PBE+D3 gives NaCl-type BaO (remark: without LO-TO splitting) a highest zone-center phonon frequency of 88 cm⁻¹. As measured, it has a highest zone-centre phonon of 146 cm⁻¹ (infrared TO mode). optB88-vdW predicts that rocksalt RbBr (remark: without LO-TO splitting) has a highest zone-center phonon frequency of 94 cm⁻¹. In the lab, RbBr (Fm-3m) shows a highest zone-centre phonon of 88 cm⁻¹ (film, far-infrared transmission).